Calculated properties

1. PtAgRu$_6$ (P4/mmm), lattice fixed to that of PtAgCu$_6$: HSE06 hybrid DFT N(E) within ~0.2 eV of E$_F$ 0.867 states/eV per atom
2. Pt$_2$P (I4/mcm), lattice fixed to that of Ni$_2$P: SCAN+rVV10 (remark: doubtful: a control may not isolate what it is meant to, or may not be quite as described) N(E) within ~0.4 eV of E$_F$ 0.441 states/eV per atom
3. hexagonal UPd2Sn3 (P6/mmm): PBEsol+D3(BJ) (remark: not the ground state; doubtful: it includes the strain energy of another functional's geometry) E$_{form}$ -0.08 eV per atom
4. C4H16B5NO11 (P1), +0.75% biaxial strain in the (001) plane: rVV10 (remark: doubtful: the cell isn't fully relaxed) theoretical bandgap energy 5.17 eV
5. Rb2PbSb2 (Ibam): rSCAN (remark: doubtful: it includes the strain energy of another functional's geometry) E$_{form}$ -0.36 eV per atom
6. Cu$_2$HgSiSeS$_2$Te (Cm): HSE06 hybrid DFT E$_{form}$ -0.40 eV per atom
7. C$_7$H$_5$Br$_2$NO$_2$ (P$\bar{1}$), external pressure of 3 GPa: HSE06+D3(BJ) V/N 10.4 Å3/atom; vs experiment: C7H5Br2NO2 (P-1) at ambient pressure: volume = 12.35 Å³/atom (293 K, diffraction)
8. monoclinic HfTiVTa2C5 (Pm), +1.6% biaxial strain in the (001) plane: r2SCAN meta-GGA cell parameter a 5.513 angstrom, b 3.181 angstrom, unit-cell edge length c 12.71 angstrom, calculated density 10.53 g/cm3, avg. NN distance r$_{NN}$ 2.179 angstrom, minimum distance from V to its nearest neighbors 2.033 angstrom
9. HfRuI6 (P-31m): r2SCAN+rVV10 (remark: doubtful: two programs disagree under rev-vdW-DF2) cell parameter a 7.156 angstrom
10. TaNi3 (Pmmn): revTPSS theoretical bandgap energy 0.00 eV
11. MgGa$_2$HfN$_4$ (P2/m), lattice fixed to that of MgSc$_2$HfN$_4$: r2SCAN meta-GGA median of the energy distribution of optical transitions 6.065 eV
12. ZnHg$_2$Te$_3$ (Cmc2$_1$): GGA-PBEsol E$_{form}$ -0.22 eV per atom
13. InGaAl4Se6 (Cm), +2.25% shear strain between [010] and [001]: SCAN+rVV10 harmonic average of the effective mass of holes over crystal directions 1.341 m_e
14. Y3Lu3Ta2O14 (C2), +2.4% shear strain between [010] and [001]: HSE06@PBE theoretical direct band gap 5.712 eV
15. Y$_2$InAlN$_4$ (C2/m): HSE06 hybrid DFT theoretical direct band gap 2.942 eV
16. Nb$_2$Co$_3$Al$_3$ (P4mm), +0.75% strain applied along the [110] axis: r2SCAN meta-GGA average transverse strain -0.183 %